Q: What does HSE06 hybrid DFT give for In3AsS2 in Pmma?
A: The computed E_gap is 1.2 eV.

Q: What does r²SCAN+U+rVV10 give for the lithium iron chloride LiFeCl4 in P21/c?
A: The computed E_gap is 2.7 eV.

Q: What does HSE06 hybrid DFT give for the calcium cadmium phosphide CaCd2P2 in P-3m1?
A: The computed E_gap is 1.6 eV.
Experiment gives CaCd2P2 (P-3m1) a band gap of 1.58 eV (powder, photoluminescence).

Q: What does HSE06 hybrid DFT give for the tantalum niobium oxide TaNbO4 in C2/m?
A: The computed E_gap is 0.8 eV.

Q: What does HSE06 hybrid DFT give for the yttrium scandium oxide YSc3O6 in Ia-3?
A: The computed E_gap is 5.4 eV.

Q: What does r²SCANh give for the copper mercury cadmium oxide CuHg12Cd11O24 in C2/m?
A: The computed E_gap is 1.6 eV.

Q: What does HSE06 hybrid DFT give for SrLaFeO4 in I4mm?
A: The computed E_gap is 3.6 eV.

Task: estimate the HSE06 hybrid DFT result for K2BrCl in R-3m.
Answer: computed E_gap 5.8 eV

Task: estimate the G0W0 with spin-orbit coupling result for spinel CdGa2O4 in Fd-3m.
Answer: computed E_gap 3.8 eV
Experimentally, CdGa2O4 (Fd-3m) has a band gap of 3.5 eV (powder, diffuse reflectance).

Task: estimate the HSE06 hybrid DFT result for the cadmium vanadium oxide Cd3V2O8 in Pmc21.
Answer: computed E_gap 4.3 eV

Q: What does HSE06 hybrid DFT give for LiBa4CuO4(CO3)2 in I-42m?
A: The computed E_gap is 2.7 eV.

Q: What does r2SCAN meta-GGA give for the lanthanum niobium nitride LaNbN2 in P63/mmc?
A: The computed E_gap is 0.0 eV.

Task: estimate the r²SCAN+rVV10 result for GaGeSe in R-3m.
Answer: computed E_gap 0.6 eV

Q: What does HSE06 with spin-orbit coupling give for Cd3O2(SO4) in P-1?
A: The computed E_gap is 3.2 eV.

Task: estimate the DD-r²SCANH with spin-orbit coupling result for the cesium copper sulfide CsCuS4 in P212121.
Answer: computed E_gap 3.3 eV

Task: estimate the HSE06 hybrid DFT result for Bi2(SO4)3 in C2/c.
Answer: computed E_gap 6.0 eV

Task: estimate the r2SCAN meta-GGA result for the strontium rhodium arsenide SrRh6As4 in P-6m2.
Answer: computed E_gap 0.0 eV

Q: What does r²SCAN+D4 give for Zr5As2Te4 in R-3m?
A: The computed E_gap is 0.0 eV.

Q: What does HSE06 hybrid DFT give for pseudocubic Si3P4 in P-43m?
A: The computed E_gap is 1.0 eV.

Task: estimate the r²SCAN+rVV10 result for La3ScO in Pm-3m.
Answer: computed E_gap 0.0 eV

Q: What does GW (G₀W₀@r²SCAN) give for Lu3Ga5O12 garnet (start: r²SCAN)?
A: The computed E_gap is 5.9 eV.
Experiment gives it an optical gap of 5.53 eV (295 K, absorption onset).

Q: What does HSE06+D3 give for the copper beryllium gallium selenide CuBeGaSe3 in Cm?
A: The computed E_gap is 2.0 eV.

Task: estimate the DD-r²SCANH with spin-orbit coupling result for the yttrium gallium oxide Y3GaO6 in Cmc21.
Answer: computed E_gap 6.6 eV
In the lab, it shows a band gap of 5.49 eV (powder, UV-visible absorption).

Task: estimate the an optimally tuned hybrid with spin-orbit coupling result for InAlSb2 in P-4m2.
Answer: computed E_gap 1.1 eV